Calculated properties

[r2SCAN] BaPd2In3 (Cmcm): cell volume per atom = 24.2 Å³/atom
[r2SCAN] Ba8In2Ga (P-1): cell volume per atom = 45.0 Å³/atom
[r2SCAN+rVV10] Cu4TiSe4 (I-42m): cell volume per atom = 19.4 Å³/atom
[r2SCAN] SrGaH5 (Pnma): cell volume per atom = 12.6 Å³/atom
[PBEsol] MoNi8 (I4/mmm): cell volume per atom = 10.8 Å³/atom
[r2SCAN+U] MnV2O5 (Cmcm): cell volume per atom = 13.2 Å³/atom
[r2SCAN] HgCdSeS (R3m): cell volume per atom = 27.4 Å³/atom
[r2SCAN] thorium nitride chloride (ThNCl) (P4/nmm): cell volume per atom = 19.5 Å³/atom
[r2SCAN] HfZr3C4 (Pm-3m): cell volume per atom = 12.9 Å³/atom
[r2SCANh] samarium orthoantimonate (SmSbO4) (P-1): cell volume per atom = 12.9 Å³/atom
[r2SCAN] Zr3Be2B4 (P-62m): cell volume per atom = 11.2 Å³/atom
[r2SCAN+U] KVO2(SO4) (P212121): cell volume per atom = 13.9 Å³/atom
[r2SCAN] ilmenite-type zinc tin trioxide (R-3): cell volume per atom = 11.4 Å³/atom
[r2SCAN] Y3Ag (Pnma): cell volume per atom = 29.1 Å³/atom
[r2SCAN] NbNiGe2 (P4/nmm): cell volume per atom = 14.8 Å³/atom
[r2SCAN] Sc3Rh4Zn (R-3m): cell volume per atom = 15.6 Å³/atom
[r2SCAN] LaMg3Rh (P2_1/m): cell volume per atom = 23.3 Å³/atom
[r2SCAN] Ac3S4 (Cmmm): cell volume per atom = 32.8 Å³/atom
[r2SCAN] MgTi2O4 (R3m): cell volume per atom = 10.9 Å³/atom
[r2SCAN+U] brannerite-type zinc metavanadate (C2/m): cell volume per atom = 11.1 Å³/atom [measured: ZnV2O6 (C2): volume = 11.07 Å³/atom (diffraction)]
[r2SCAN] Cs2PaF7 (C2/c): cell volume per atom = 18.4 Å³/atom [measured: volume = 18.07 Å³/atom (100 K, diffraction)]
[r2SCAN+rVV10] Ga3Se4 (P-43m): cell volume per atom = 25.3 Å³/atom
[HSE06+D3] BiClF8 (P-1): cell volume per atom = 15.9 Å³/atom [measured: volume = 15.43 Å³/atom (diffraction)]
[r2SCAN] RbAlTi3O8 (Cm): cell volume per atom = 11.4 Å³/atom